FeAlTeO$_{6}$ (P$\bar{3}$1c), (0001) surface | r²SCAN+U | valence band maximum below the vacuum level: 8.64 eV
ScNbGaC (P6$_{3}$mc) | anisotropic Eliashberg theory in r²SCAN | anisotropic Eliashberg T$_{c}$ (r2SCAN): 0.2 K
SrCaMgP2 (Cmc21), (130) surface | r²SCAN+rVV10 | γ$_{surf}$: 0.93 J m⁻²
ZnInPSe (R3m) | Boltzmann equation in r²SCAN+rVV10 | proportion of κ$_{L}$ due to wave-like phonon tunnelling at room temperature (Boltzmann equation, r2SCAN): 0.47 % | r2SCAN Boltzmann-transport lattice thermal conductivity anisotropy (highest/lowest direction) at room temperature: 1.15 | minimum over directions of the lattice thermal conductivity κ$_{l}$ at room temperature from r2SCAN Boltzmann transport: 14.31 W m-1 K-1 | average phonon linewidth-to-frequency ratio at room temperature from the Boltzmann transport equation with r2SCAN: 0.75 % | mean phonon thermal conductivity κ$_{ph}$ at room temperature calculated using r2SCAN with van der Waals corrections: 15.7 W m-1 K-1
Ti$_{2}$BC (Cmcm) | linear response in r²SCAN | electron-phonon coupling constant λ: 0.34
Zn$_{3}$WN$_{4}$ (Pmn2$_{1}$) | r²SCAN with the gap of HSE06, with independent particles | 365 nm k value of the film: 0.00 | real part of the film's complex refractive index at 365 nm: 2.84
reidite (ZrSiO$_{4}$) | the Bethe-Salpeter equation (on r²SCAN's bands) | BSE binding energy of the lowest singlet exciton: 0.978 eV | exciton singlet–triplet splitting: 120.7 meV | first bright exciton's oscillator strength in its most strongly absorbed polarisation: 2.9 per nm³ | total oscillator strength per unit volume of the lowest-energy bright exciton: 1.92 per nm³ | offset above S$_{1}$ of the lowest singlet exciton that is not optically dark: 0.000 meV | splitting between the lowest singlet and the lowest bright exciton: 0.000 meV
In$_{4}$AsP$_{3}$ (Amm2) | Boltzmann equation in r²SCAN+rVV10 | proportion of κ$_{L}$ due to wave-like phonon tunnelling at room temperature (Boltzmann equation, r2SCAN): 0.00 % | r2SCAN Boltzmann-transport lattice thermal conductivity anisotropy (highest/lowest direction) at room temperature: 1.12 | minimum over directions of the lattice thermal conductivity κ$_{l}$ at room temperature from r2SCAN Boltzmann transport: 32.59 W m-1 K-1 | average phonon linewidth-to-frequency ratio at room temperature from the Boltzmann transport equation with r2SCAN: 0.60 % | mean phonon thermal conductivity κ$_{ph}$ at room temperature calculated using r2SCAN with van der Waals corrections: 33.9 W m-1 K-1
NbSe$_{5}$ (P$\bar{1}$) | vdW-DF3-opt2 | cell volume per atom: 24.4 Å³ per atom
V2O3 (C2/c) | r²SCAN+U, at 300 K with vibrations | mean atomic volume at room temperature including lattice vibrations from r2SCAN with a Hubbard U correction: 10.23 Å³ per atom; vs experiment: volume 10.01 Å³/atom (diffraction)
TbNiIn$_{2}$ (Cmcm) | r²SCAN+rVV10 | cell volume per atom: 20.3 Å³ per atom
Ag$_{6}$(PF$_{6}$)F$_{6}$ (R$\bar{3}$) | r²SCAN, with independent particles | 193 nm k value of the film: 0.27 | real part of the film's complex refractive index at 193 nm: 1.74